Computed values

Formula	Symmetry	Case	expt.	Method	Remark	Atomic volume [Å³/atom]
Si4C	Cm	-	-	PET-OMAD-S (machine-learned potential)	-	15.7
MoSnS4	P-6m2	-	-	rVV10	-	20.7
magnesium mercury cadmium sulfide MgHgCd3S5	R3m	-	-	PET-OMat-S (machine-learned potential)	-	25.7
ordered CdS0.5Se0.5	P-4m2	(001) biaxial strain, ε = +1.5%	-	Stillinger-Weber (force field)	-	26.7
HgZnS2	P63mc	-	-	DFT (PBEsol)	-	22.1
LuSc4N5	I4/m	-	-	PET-OMat-S (machine-learned potential)	-	11.9
Pb2Si2CGe3	Amm2	-	-	DFT (PBE)	-	24.0
W2GeSiO8	Pmmm	-	-	PET-MAD-S 1.6 (machine-learned potential)	-	10.0
KNbH3	Pm-3m	+1% biaxial strain in the (111) plane	-	PET-OMAD-S (machine-learned potential)	-	12.3
vacancy-ordered double perovskite Rb2SnBr6	Fm-3m	-	-	DFT (PBE)	-	37.0
Pt2Ni3Ge2Si3	P3m1	external pressure of 12 GPa	-	PET-OMat-S (machine-learned potential)	-	14.3
hexagonal delafossite ScCuO2	-	-	volume = 12.78 Å³/atom (200 K, diffraction)	DFT (PBEsol)	-	12.5
ZrHfS2Se2	P-3m1	-	-	PBE+D3(BJ)	-	22.9
tetragonal ZrO2	-	(001) biaxial strain, ε = +1%	unstrained ZrO2 (P42/nmc): volume = 11.16 Å³/atom (diffraction)	rigid-ion Morse (force field)	doubtful	11.2
Ga3AlP2As2	Pmm2	-1% strain applied along the [001] axis	-	GFN1-xTB (tight binding)	-	22.6
ordered Ge0.5Si0.5O2	I-4	(001) biaxial strain, ε = +1.5%	-	PET-MAD-S 1.6 (machine-learned potential)	-	15.6